When 8H-ZnS (under biaxial strain of +2.4% in the (11-20) plane) is calculated with PBEsol, the mean electron mass is 0.16 m_e. In experiments on unstrained ZnS (phase not stated), the electron mass is 0.28 m_e (at Γ). We ran sX-LDA on CuGa2PS2 (I-4m2) and found that its mean electron mass is 0.18 m_e. We ran PBEsol on Hf3Mo2C3N2 (I4/mmm) and found that its density is 11.81 g/cm³, its mean distance to the nearest neighbour is 2.166 Å, its lattice constant a is 3.143 Å, its lattice constant c is 22.53 Å and its mean distance from the Mo site to its 6 nearest neighbours is 2.218 Å. When Hf4Ti2SiGe3 (Amm2) (+2.4% uniaxial strain along [100], other dimensions held) is calculated with BLYP, the density of states within about 0.2 eV of the Fermi level is 0.973 states/eV per atom. We ran PBEsol on Ca3CoO (Pm-3m) and found that its bulk modulus is 51 GPa. We ran HSE06 on MgMnSi (P4/nmm) (+1.2% axial strain in the [001] direction) and found that its density of states within about 0.2 eV of the Fermi level is 0.294 states/eV per atom, its spin polarisation near the Fermi level is 8.46 % and its largest spin moment on one atom is 3.362 μB. When ordered Sn0.5Ge0.5S2 (P-42c) is calculated with PBEsol, the elastic constant C33 is 40.14 GPa, the elastic constant C44 is 21.98 GPa, the Poisson's ratio (Hill average) is 0.311, the longitudinal speed of sound in a polycrystal is 3.316 km/s, the transverse speed of sound in a polycrystal is 1.738 km/s and the elastic Debye temperature is 198.8 K. We ran BEEF-vdW on Pt3HgIn2 (P4/mmm) (under biaxial strain of +3% in the (001) plane) (remark: doubtful: it relaxed to a cell whose proportions differ from the given one's by over 8%) and found that its density of states within about 0.2 eV of the Fermi level is 0.416 states/eV per atom, its energy relative to the unstrained cell is -1.640 meV/atom and its mean in-plane stress, positive in tension is -0.439 GPa. When MgMnW2O8 (P2) (spin spiral with a rotation angle of 120°) is calculated with r2SCAN, the largest spin moment on one atom is 4.055 μB and the energy relative to the parallel start is -9.270 meV per Mn atom. We ran LDA on PbRuO3 (P21/m) and found that its energy of formation is -1.3 eV/atom. We ran rev-vdW-DF2 on Pt5SSe4Te5 (P3m1) (+1% (0001) biaxial strain, out-of-plane dimension fixed) and found that its calculated band gap is 0.0 eV. When C22H10Cl4N2 (P-1) (at 1.5 GPa) is calculated with r²SCAN+D3(BJ), the volume is 11 Å³/atom. Experimentally, C22H10Cl4N2 (P-1) at ambient pressure has a volume of 12.57 Å³/atom (174 K, diffraction). When Hf3MoN3 (R3m) is calculated with r2SCAN, the energy of formation is -1.2 eV/atom. When Hf4FeIr3 (I4/mmm) is calculated with PBEsol (remark: without LO-TO splitting), the top optical phonon is 180 cm-1. We ran PET-MAD-S 1.6 (machine-learned potential) on MgTi3C (Pm-3m) and found that its longitudinal speed of sound in a polycrystal is 8.458 km/s, its transverse speed of sound in a polycrystal is 4.823 km/s and its elastic Debye temperature is 642.4 K. When Zn3SeTe2 (C222) (+1.5% (001) biaxial strain, out-of-plane dimension fixed) is calculated with r2SCAN, the calculated band gap is 0.7 eV.